At the PBE+D4 level, the (100) surface of tetragonal BaAl2Te4 (space group I422, #97) (12.7 Å slab) shows an ionization energy of 5.38 eV.
At the r2SCAN level, the (11-20) surface of rhombohedral CdSnAs2 (cadmium tin diarsenide) (space group R-3m, #166) (4.0 Å slab) shows a ⟨dNN⟩ of 2.528 Å, a slab thickness d between the centres of the outermost atoms of 3.406 Å and a minimum distance between any two atoms of 2.493 Å.
At the PET-OMat-S+D3(BJ) (machine-learned potential) level, a neutral vacancy on the indium sublattice (site 2 of 4) in trigonal In4Se3S (space group P3m1, #156) (32-atom supercell, elemental reference states) shows a formation energy E_f of 2.27 eV.
According to SevenNet-l3i5 (machine-learned potential), the (001) surface of tetragonal TiGeO4 (space group P-421m, #113) (17.6 Å slab) has a surface energy of 1.91 J/m^2.
In the lab, In0.5Ga0.5N (alloy, wurtzite, P63mc) shows a band gap of 1.75 eV (film, 295 K, optical absorption). According to HSE06@PBE, trigonal InGaN2 (space group P3m1, #156) has a computed minimum vertical band gap of 1.369 eV.
At the PBE+D3(BJ) level, the (100) surface of tetragonal germanium(IV) oxide (11.0 Å slab) shows an ionization energy of 8.46 eV.
According to WC, the (11-20) surface of hexagonal TiNb3C2N2 (space group P-6m2, #187) (6.1 Å slab) has a computed energy gap of 0.00 eV.
At the PBEsol level, a neutral selenium-on-tellurium antisite defect (site 1 of 2) in monoclinic Ge4SSeTe2 (space group Pm, #6) (biaxial ε∥ = -1.5%, (010) plane in the ordered lattice's basis, cell size 32 atoms, μi at pure-element values) shows a formation energy E_f of -0.44 eV.